First-principles data

Fe3 Ge6 Lu1 Y2 [Cmmm] / DFT (PBE) / largest local magnetic moment (spin contribution): 1.790 Bohr magnetons
Co1 Cu1 Mg4 [P6<sub>2</sub>22] / DFT (PBE) / largest local magnetic moment (spin contribution): 0.640 Bohr magnetons
Fe1 H1 O2 [C2/c] / DFT-LDA / largest local magnetic moment (spin contribution): 3.817 Bohr magnetons; vs lab value: Fe1 H1 O2 (goethite, Pnma): ordered moment 3.8 μB (for Fe)
spinel FeCr<sub>2</sub>S<sub>4</sub>, at 2.5 GPa / DFT (PBEsol) / largest local magnetic moment (spin contribution): 2.923 Bohr magnetons; vs lab value: FeCr2S4 (Fd-3m): ordered moment 3.69 μB (for Fe, at 4 K, by neutron diffraction, on a powder)
Co1 O6 Sc2 Zr1 [Fm-3m] / DFT (PBE) / largest local magnetic moment (spin contribution): 0.197 Bohr magnetons
Ba3 Ge4 O14 V2 [C2] / PBE+U / largest local magnetic moment (spin contribution): 1.870 Bohr magnetons
Hg1 Tm1 [Pm-3m] / PBE+D3+U / largest local magnetic moment (spin contribution): 1.381 Bohr magnetons
Cr1 K3 O8 V2 [P-3m1] / PBE+U / largest local magnetic moment (spin contribution): 2.870 Bohr magnetons
C6 Co21 Zr2 [Fm-3m] / DFT (PBE) / largest local magnetic moment (spin contribution): 1.570 Bohr magnetons
La2CoO4 [Cmmm] / DFT (PBEsol) (remark: not the ground state) / largest local magnetic moment (spin contribution): 0.866 Bohr magnetons; vs lab value: La2CoO4 (phase not stated): ordered moment 2.9 μB (single crystal, for Co, same in both magnetic phases, not corrected for zero-point reduction, neutron diffraction)
Bi2 Mn1 Se2 Te2 [R3m], biaxial ε<sub>∥</sub> = -1%, (0001) plane / rev-vdW-DF2 / largest local magnetic moment (spin contribution): 4.188 Bohr magnetons / strain energy per atom: 1.434 meV atom⁻¹ / ⟨σ<sub>∥</sub>⟩ (tension positive): -0.773 GPa
Sr3ZnVO6 [Cc] / r2SCAN meta-GGA / largest local magnetic moment (spin contribution): 0.970 Bohr magnetons
monoclinic Gd2O3 [C2/m], -1.2% biaxial strain in the (001) plane / r2SCAN meta-GGA / largest local magnetic moment (spin contribution): 6.753 Bohr magnetons
NiO, sheet / HSE06 hybrid DFT / largest local magnetic moment (spin contribution): 0.931 Bohr magnetons
F6 Hg1 K2 Ni1 [Fm-3m] / r2SCAN meta-GGA / largest local magnetic moment (spin contribution): 1.730 Bohr magnetons
Cd1 Mn1 Se1 Te1 [P3m1] / DFT (PBEsol) / largest local magnetic moment (spin contribution): 4.358 Bohr magnetons
Zn4Co6O13 [Fmm2] / r2SCAN meta-GGA / largest local magnetic moment (spin contribution): 2.850 Bohr magnetons
Fe5 O8 P1 [C2] / PBE+U / largest local magnetic moment (spin contribution): 3.860 Bohr magnetons
Ba2La2MnO6 [I4/mmm], -0.5% uniaxial strain along [110] / DFT (PBEsol) / largest local magnetic moment (spin contribution): 3.463 Bohr magnetons / strain energy per atom: 0.200 meV atom⁻¹ / tension-positive uniaxial stress: -0.687 GPa
Cr4 Mn3 O12 Y1 [Im-3] / PBE+U / largest local magnetic moment (spin contribution): 3.980 Bohr magnetons
Cu1 Li2 O8 W2 [P-1], +1.5% [100] uniaxial strain / DFT (PBE) / largest local magnetic moment (spin contribution): 0.596 Bohr magnetons / strain energy per atom: 0.727 meV atom⁻¹ / tension-positive uniaxial stress: 1.672 GPa; vs lab value: Cu1 Li2 O8 W2 (P-1): ordered moment 0.65 μB (for Cu, at 1.5 K, by neutron diffraction, on a polycrystal)
Nb1 Se8 Ti3 [P-4m2], at 1 GPa / DFT-LDA / largest local magnetic moment (spin contribution): 0.337 Bohr magnetons
C6 Fe12 Gd1 [R-3m] / PBE+U / largest local magnetic moment (spin contribution): 6.890 Bohr magnetons
BaSrMn2O5 [Pmc21], spins alternating (010) planes / DFT (PBEsol) / largest local magnetic moment (spin contribution): 3.733 Bohr magnetons